First-principles data

Task: estimate the vdW-DF-C09 result for tetragonal AsFeO₄ (I4₁md) (remark: doubtful: it includes the strain energy of another functional's geometry).
Answer: heat of formation -1.31 eV per atom
Experimentally, AsFeO4 (P21/c) has a formation enthalpy of -899 kJ/mol, or -1.553 eV/atom (298.15 K, calorimetry).

Q: What does GFN1-xTB (tight binding) give for orthorhombic CGe₇ (Amm2) (-1.6% biaxial strain in the (001) plane)?
A: The mean density of states in a window of roughly ±0.2 eV centred on EF is 0.145 states/eV per atom, the strain energy per atom is 4.049 meV/atom and the mean biaxial stress (tension positive) is -1.946 GPa.

Task: estimate the r2SCAN+D3(BJ)-ATM result for CsRb2VO4 (I-42m) (at 2.5 GPa).
Answer: atomic volume 20.2 Å³/atom

Q: What does LDA give for tetragonal As₂Mg₄PRb (P4/mmm)?
A: The calculated band gap is 1.09 eV.

Task: estimate the r2SCAN result for tetragonal GdNSn (P4/nmm) (remark: without LO-TO splitting).
Answer: ω_max(Γ) 525 cm⁻¹

Q: What does r2SCAN give for Cs3KLi2P2 (Pm) (+3.38% shear strain between [001] and [010])?
A: The lowest zone-center optical phonon frequency (negative if imaginary) is 38.10 cm⁻¹, the mean electronic dielectric constant ε∞ is 5.470 and the long-wavelength index of refraction (isotropic average) is 2.339.

Task: estimate the r2SCAN result for cubic CoGaIrSc (F-43m).
Answer: heat of formation -0.63 eV per atom

Task: estimate the PBEsol result for triclinic CdMg₅S₂Se₂Te₂ (P1).
Answer: heat of formation -1.03 eV per atom